formula  symmetry  case  method  remark  intrinsic resistivity at 300 K [micro-ohm cm]  measured
NbWMo  #107  -  DFT-r2SCAN  -  3.9  -
body-centered cubic K  -  at 3 GPa  DFT-r2SCAN  -  3.0  K (Im-3m) at ambient pressure: resistivity 6.1 μΩ cm (273 K, electrical conductivity)
breithauptite (NiSb)  #194  -  DFT-PBEsol  -  8.9  -
ZrWN  #156  in the unit cell of ZrWC  DFT-PBEsol  -  24.2  -
rock-salt HfN  Fm-3m  -3.6% biaxial strain in the (110) plane  DFT-PBEsol  -  9.5  unstrained HfN (cubic, Fm-3m): resistivity 33 μΩ cm (298 K)
α-Zr  -  +2% (0001) biaxial strain  DFT-PBEsol  -  53.9  unstrained Zr (α (hcp), P63/mmc): resistivity 40.5 μΩ cm (293 K)
AlHfC$_2$  #187  -  DFT-r2SCAN  -  32.1  -
211 MAX phase Nb$_2$AlC  -  -  DFT-r2SCAN  -  16.2  resistivity 39 μΩ cm (211 MAX phase, 300 K)
L12 Ni$_3$Si  -  -  DFT-r2SCAN  doubtful  37.3  resistivity 93 μΩ cm (293 K)
rutile-type OsO$_2$  -  -1.5% (110) biaxial strain  DFT-PBEsol  -  36.5  unstrained OsO2 (P42/mnm): resistivity 60 μΩ cm (single crystal, 300 K, approximate)
rock-salt HfC  #225  -1% (110) biaxial strain  DFT-PBEsol  -  12.9  unstrained HfC (Fm-3m): resistivity 37 μΩ cm (295 K, handbook value)
fluorite-type PtGa$_2$  -  -  DFT-PBEsol  -  11.1  resistivity 19.05 μΩ cm (single crystal, 293 K, four-probe)
VMoN2  Imm2  -  DFT-PBEsol  -  12.3  -
gamma TiAl  -  at 4 GPa  DFT-PBEsol  -  18.4  TiAl (phase not stated) at ambient pressure: resistivity 48.5 μΩ cm (fused sample)
bct In  -  uniaxial ε_[100] = +2.4%, ε$_⊥$ = 0  DFT-PBEsol  -  9.2  unstrained In (I4/mmm): resistivity 8.75 μΩ cm (295 K, residual resistivity subtracted)
HfZr$_3$N$_4$  #139  -  DFT-PBEsol  -  12.0  -
rock-salt TaC  Fm-3m  +0.8% biaxial strain in the (001) plane  DFT-PBEsol  -  16.3  unstrained TaC (fcc, Fm-3m): resistivity 30 μΩ cm (pyrolytic deposit)
Pt$_2$Si  #139  [100]–[001] shear strain: +1.12%  DFT-PBEsol  doubtful: the differences between the cells may be largely numerical noise or rounding  4.2  Pt2Si (I4/mmm): resistivity 35.2 μΩ cm (film, 295 K, four-point probe)
PdTe2  P-3m1  -  DFT-PBEsol  -  17.9  resistivity 60 μΩ cm (CdI2 type, ceramic, 300 K, electrical resistivity)
AlB2-type TiB$_2$  #191  -  DFT-r2SCAN  -  6.8  resistivity 9 μΩ cm (C32 hexagonal)
beta-MoB2  R-3m  +0.5% biaxial strain in the (0001) plane  DFT-PBEsol  -  9.6  unstrained MoB2 (phase not stated): resistivity 45 μΩ cm (293 K)
ScAs  #225  in the unit cell of ScP  DFT-PBEsol  -  10.4  unstrained ScAs (Fm-3m): resistivity 219 μΩ cm (powder, 300 K, four-lead)
Hf$_2$Pd  #139  +0.5% (001) biaxial strain  DFT-PBEsol  -  15.3  -
Li$_3$In$_2$  #166  -  DFT-r2SCAN  -  11.9  -